We ran r2SCAN+rVV10 on orthorhombic Ca2H5Pd (Cmmm) and found that its spin polarisation of the current, negative for the minority spin is 0.0 %, its root-mean-square Fermi velocity is 4.69 10⁵ m/s, its lowest plasma frequency of any direction is 1.17 eV, its resistivity times mean free path is 64.7 10⁻¹⁶ Ω m², its resistivity times mean free path, along the best axis is 48.6 10⁻¹⁶ Ω m² and its resistivity times mean free path, along the worst axis is 141.4 10⁻¹⁶ Ω m².

When rhombohedral LiPO3 (lithium metaphosphate) (R-3) is calculated with r2SCAN+rVV10, the static permittivity is 4.

We ran hybrid DFT (HSE06) on monoclinic Sn5Sr13Te18 (Cm) and found that its calculated band gap is 1.5 eV.

We ran DFT (r2SCAN) on cubic GaGeNi (F-43m) and found that its width of the hyperbolic range of photon energy is 0.00 eV, its chroma C* is 18, its lightness L* is 74, its redness a* is -1, its yellowness b* is -18 and its least plasma energy over polarisations is 7.38 eV.

We ran r2SCAN, of the electrons alone on monoclinic BeF6Ge2 (C2) and found that its birefringence is 0.074 and its refractive index is 1.593.

When GaSCl (Pnma) is calculated with r2SCAN+rVV10, the density is 2.96 g/cm³, the energy above competing phases is 41 meV/atom and the cohesive energy is 3.52 eV/atom.

We ran r2SCAN+rVV10 on tetragonal Ba4Br6O2 (P4_2/nmc) and found that its density is 4.38 g/cm³, its energy above competing phases is 98 meV/atom and its cohesive energy is 4.33 eV/atom.

We ran DFT (r2SCAN) on cubic AuHgMn2 (Fm-3m) and found that its root-mean-square Fermi velocity is 6.99 10⁵ m/s.

We ran r2SCAN, of the electrons alone, at long wavelengths on tetragonal Al2CaTe4 (I-4) and found that its refractive index is 2.538 and its birefringence is 0.129.

We ran hybrid DFT (HSE06) on tetradymite Bi2STe2 (R-3m) and found that its calculated least direct gap is 1.00 eV. As measured, Bi2STe2 (R-3m) has a band gap of 0.22 eV (polycrystal, from the Seebeck coefficient against temperature).

We ran a calculation of the electrons' pair interaction (RPA screening on LDA's bands, with Morel-Anderson retardation) on cubic LiPdTl2 (Fm-3m) and found that its Coulomb repulsion μ* for phonons of 25 meV is 0.08.

We ran DFT (r2SCAN) on WRe2Al (Fm-3m) and found that its density is 16.38 g/cm³, its energy above competing phases is 47 meV/atom and its states at Fermi level is 0.47 per eV per atom.

We ran DFT (r2SCAN) on rhombohedral CaF6Sn (R-3) and found that its static permittivity is 5.

We ran DFT (r2SCAN) on orthorhombic AuKTe (Pmma) and found that its volume is 34 Å³/atom. As measured, AuKTe (P63/mmc) has a volume of 30.36 Å³/atom (diffraction).

When YbCl2 (Fm-3m) is calculated with r2SCAN+rVV10, the density is 5.52 g/cm³, the energy above competing phases is 46 meV/atom and the cohesive energy is 4.27 eV/atom. Experimentally, YbCl2 (Pbca) has a density of 5.27 g/cm³.

We ran r2SCAN+rVV10 on trigonal GeNaSbTe3 (P3m1) (remark: without LO-TO splitting) and found that its top optical phonon is 175 cm-1.

We ran PBEsol, harmonic on orthorhombic GeNbRh (Pnma) (element: Ge) and found that its lowest optical phonon at Γ (negative if imaginary) by PBEsol is 101 cm⁻¹, its highest phonon at Γ without the LO shift by PBEsol is 295 cm⁻¹, its lowest phonon among the waves that double the cell (negative if imaginary) by PBEsol is 65 cm⁻¹, its most imaginary phonon (negative, or 0 if there is none) by PBEsol is 0 cm⁻¹, its top of the phonon spectrum by PBEsol is 298 cm⁻¹ and its mean phonon frequency by PBEsol is 189 cm⁻¹.

When orthorhombic AuSnTh (Imm2) is calculated with DFT (r2SCAN), the energy of formation is -0.7 eV/atom.

We ran DFT (PBEsol) on orthorhombic Ba2Bi2Pt (Immm) and found that its volume is 33 Å³/atom.

We ran strained cells' stresses (r2SCAN) on orthorhombic GaHKSb (Pmn2_1) (temperature: 300, bands: hse06, carriers: electrons, doping: 19) and found that its longitudinal modulus, as AMSET was given it is 47 GPa.

We ran DFT (r2SCAN) on tetragonal BaSi4Sr (I-4m2) and found that its density is 3.85 g/cm³, its energy above competing phases is 49 meV/atom, its cohesive energy is 4.14 eV/atom and its states at Fermi level is 0.32 per eV per atom.

When α-zirconium nitride chloride (Pmmn) is calculated with DFT (r2SCAN), the electronic permittivity by r2SCAN is 4.99. In experiments on ZrNCl (R-3m), the electronic permittivity is 5 (in the basal plane, optical reflectivity).

When BaIrGe3 (I4mm) is calculated with phonons alone in r2SCAN, at 300 K, the mean free path of electrons at 300 K in r2SCAN is 8.3 nm.

We ran DFT (r2SCAN) on trigonal CsO3RbSe (P-3m1) and found that its density is 4.21 g/cm³, its energy above competing phases is -7 meV/atom and its cohesive energy is 3.68 eV/atom.

We ran optB86b-vdW on alpha-magnesium chloride (R-3m) and found that its energy of formation is -2.1 eV/atom. Measurements on it find a formation enthalpy of -153.28 kcal/mol (chloromagnesite).

When NiHf2S4 (Cm) (temperature: 600, doping: 21) is calculated with scattering in proportion to the density of states in r2SCAN with spin-orbit coupling, the Seebeck coefficient with 10²¹ electrons per cm³ at 600 K, with scattering in proportion to the density of states is -77 μV/K and the Seebeck coefficient with 10²¹ holes per cm³ at 600 K, with scattering in proportion to the density of states is -1 μV/K.

When ScZr3S6 (C2/m) is calculated with r2SCAN, from the optical spectrum, the plasma energy of the free electrons is 3.91 eV.

When orthorhombic Al2Ge2MgO8 (Cmce) is calculated with DFT (r2SCAN), the hole mass in the heaviest direction is 19.54 mₑ, the holes' distance to the next band at their edge is 0.18 eV, the electrons' least distance to the next band, among the states near their edge is 2.21 eV, the holes' least distance to the next band, among the states near their edge is 0.00 eV, the distance from the electrons' edge to the other spin's is 0.00 eV and the distance from the holes' edge to the other spin's is 0.00 eV.

We ran DFT (r2SCAN) on rhombohedral AsIMg2 (R-3m) and found that its volume is 27 Å³/atom.

When hexagonal ArAs2 (P6_3/mmc) is calculated with r2SCAN+rVV10, the energy of formation is 0.0 eV/atom.

We ran DFT (r2SCAN) on monoclinic Al2BiSe6Y (Pm) and found that its electronic permittivity by r2SCAN is 6.67.

When Li4Be2GeSi (P-6m2) is calculated with DFT (r2SCAN), the volume is 14 Å³/atom.